DFT results

crystal; space group; system; functional; cell volume per atom [Å3/atom]; experiment
magnesium boronitride; P4/mmm, #123; -0.75% biaxial strain in the (100) plane; WC; 10.8; unstrained Mg3BN3 (P63/mmc): volume = 12.46 Å³/atom (diffraction)
Mo2Ti; Fd-3m, #227; -; MACE-MPA-0 (machine-learned potential); 16.7; -
C18H14O2S2; P-1, #2; -; rVV10; 10.2; volume = 10.94 Å³/atom (293 K, diffraction)
Bi3O16SbV4; P2, #3; +0.8% biaxial strain in the (100) plane; GGA-PBEsol; 13.2; -